Compound & Space group & measured & Method & Volume [Å³/atom] \\
\hline
Zr$_{4}$NiC$_{3}$ & P6$_{3}$/mmc & - & DFT (r2SCAN) & 14.2 \\
C$_{13}$H$_{9}$MnNO$_{5}$ & Imma & volume 11.56 Å³/atom (173 K, diffraction) & r2SCAN+rVV10 & 11.2 \\